r2SCAN+D3(BJ)-ATM run on BaCdOPo (space group P6₃mc, #186), +2.25% biaxial strain in the (10-10) plane, other dimensions held (remark: doubtful) finished: ε_∞ (isotropic average) = 6.426, static refractive index n(0) averaged over directions = 2.535
RS-DDH run on AlP (space group P4₂/mnm, #136), -3% biaxial strain in the (100) plane finished: computed electronic band gap = 2.53 eV; vs measured: unstrained AlP (F-43m): band gap = 2.5 eV
r2SCAN meta-GGA run on FeSn₂ (space group P4/mmm, #123) finished: V/N = 20.7 Å3/atom; vs measured: FeSn2 (I4/mcm): volume = 18.97 Å³/atom (diffraction)
PET-MAD-S 1.6 (machine-learned potential) run on K₂HgF₅ (space group P4/mmm, #123) finished: formation energy from the elements = -2.13 eV/atom
r2SCAN+D3(BJ) run on W₂TiS₅Te (space group Cm, #8) finished: mass per unit volume = 6.521 g cm⁻³, mean NN distance = 2.430 angstrom, a-axis length = 15.93 angstrom, b-axis lattice constant = 3.273 angstrom, lattice parameter c = 7.443 angstrom, conventional unit cell angle β = 112.6 degrees
rVV10 run on NOF (space group P2₁2₁2₁, #19), at 3 GPa (remark: doubtful: the cells may differ in a second way, such as a distortion that only some of them made, so their differences needn't come from the stated change; without LO-TO splitting) finished: highest optical phonon frequency at Γ = 2050 cm^-1
DFT (PBEsol) run on Ag4CuAu3P4 (space group I-42m) finished: density of states within about 0.4 eV of the Fermi energy = 0.372 states/eV per atom
r2SCAN meta-GGA run on NbGe2 (space group I4/mmm) finished: mass per unit volume = 8.106 g cm⁻³, mean NN distance = 2.770 angstrom, a-axis length = 3.387 angstrom, lattice parameter c = 8.506 angstrom, mean distance d_avg of the 10 nearest atoms from the Nb site = 2.788 angstrom; vs measured: NbGe2 (CrSi2 type, P6222): density = 8.295 g/cm³ (X-ray density)
DFT (PBEsol) run on tetragonal scheelite BiVO₄, -1% biaxial strain in the (001) plane (remark: without LO-TO splitting) finished: highest optical phonon frequency at Γ = 816 cm^-1; vs measured: unstrained BiVO4 (monoclinic scheelite (clinobisvanite), C2/c): highest zone-centre phonon = 826 cm⁻¹ (powder, Raman spectroscopy)
PBEsol+D3 run on BCl3 (space group P63/m), at 4 GPa finished: V/N = 19.4 Å3/atom; vs measured: BCl3 (P63/m) at ambient pressure: volume = 26.21 Å³/atom (diffraction)
r2SCAN meta-GGA run on Ca₂Br₃F (space group Pn3̄m, #224) finished: mass per unit volume = 3.509 g cm⁻³, mean NN distance = 2.964 angstrom, a-axis length = 6.845 angstrom, average bond length from F to its 4 closest atoms = 2.964 angstrom, average bond length from Br to its 4 closest atoms = 2.964 angstrom
r2SCAN meta-GGA run on NiCu₃Al₄ (space group P4/mmm, #123) finished: lowest zone-center optical phonon frequency (negative if imaginary) = 103.4 cm^-1
TM run on L12 MnNi₃ (space group Pm3̄m, #221) finished: density of states within about 0.2 eV of the Fermi energy = 0.753 states/eV per atom, ⟨v_F⟩ = 3.285 10⁵ m/s, spin polarization near the Fermi level = 9.71 %, largest atomic spin magnetic moment = 3.305 μB; vs measured: ordered moment = 3.18 μB (for Mn, ordered alloy, average Mn moment)
PET-MAD-S 1.6+D3(BJ) (machine-learned potential) run on SrCoO₆Br (space group P312, #149), +1% uniaxial strain along [0001] finished: V/N = 12.4 Å3/atom
r2SCAN meta-GGA run on ordered Sn₂.₅Ge₀.₅Si₂C (space group Cm, #8), +2% biaxial strain in the (001) plane, other dimensions held finished: strain energy = 10.59 meV/atom, mean biaxial stress (tension positive) = 3.699 GPa
MS-B86bl run on In3GaAl2As6 (space group P3m1) (remark: doubtful: the gap is so narrow that the bands may be inverted) finished: electron effective mass m* = 0.03 m0
DFT (PBEsol) run on TiRh4 (space group I4/mmm), on the lattice of CrRh4 finished: lowest zone-center optical phonon frequency (negative if imaginary) = 96.58 cm^-1
rigid-ion Morse (force field) run on LiZn₂AlO₄ (space group I4̄2m, #121) finished: Hill shear modulus = 38.99 GPa, Young's modulus E in the Hill approximation = 107.1 GPa, elastic constant C11 = 158.8 GPa, elastic constant C12 = 125.8 GPa, elastic constant C13 = 132.9 GPa, elastic constant C33 = 169.8 GPa
r2SCAN meta-GGA run on AgAuAl₂ (space group P4mm, #99) finished: computed electronic band gap = 0.00 eV
DFT (PBEsol) run on chalcopyrite ZnGeP₂, -1.5% biaxial strain in the (001) plane, other dimensions held (remark: doubtful) finished: ε_∞ (isotropic average) = 12.09, static refractive index n(0) averaged over directions = 3.476; vs measured: unstrained ZnGeP2 (chalcopyrite, I-42d): electronic permittivity = 10.07, refractive index = 3.09
PET-OMat-S (machine-learned potential) run on La₂S₂Te (space group P3̄m1, #164) finished: V/N = 30.5 Å3/atom
DFT-LDA run on V₃IrPt₂ (space group C2/m, #12) finished: density of states within about 0.2 eV of the Fermi energy = 0.761 states/eV per atom
PBEsol+D3 run on AuAlSeTe (space group I2₁2₁2₁, #24) finished: V/N = 25.9 Å3/atom
HSE06 hybrid DFT run on ordered ScTe₀.₅Se₀.₅ (space group R3m, #160) finished: computed electronic band gap = 0.00 eV